crystal; space group; theory; remark; highest phonon wavenumber at q = 0 (without LO–TO splitting) [cm-1]; observed
weberite-type AlZnAg2F7; -; DFT (r2SCAN); "has imaginary modes; without LO-TO splitting"; 621; -
SnCoF6; R-3; PBEsol+U; without LO-TO splitting; 587; -
Ag2MgSnTe4; I-4; r²SCAN+rVV10; without LO-TO splitting; 253; -
Ca8SrAs6; R-3; r²SCAN+rVV10; without LO-TO splitting; 241; -
SnY2Te4; C2/m; r²SCAN+rVV10; without LO-TO splitting; 181; -
Ta2EuBa3O9; P-3m1; DFT (r2SCAN); "has imaginary modes; without LO-TO splitting"; 782; -
AlZr3N2; P63/mmc; DFT (r2SCAN); without LO-TO splitting; 500; -
Mn2CoS4; C2/m; DFT (r2SCAN); without LO-TO splitting; 340; -
Sn3Ca2O8; P63mc; DFT (r2SCAN); without LO-TO splitting; 652; -
Ru2Sr4O9; P321; DFT (r2SCAN); without LO-TO splitting; 763; -
MnNa2Cl4; Pbam; r²SCAN+U; without LO-TO splitting; 265; -
21R-SiC; -; DFT (r2SCAN); without LO-TO splitting; 961; SiC (3-layer polytype, F-43m): highest zone-centre phonon = 795 cm⁻¹ (Raman)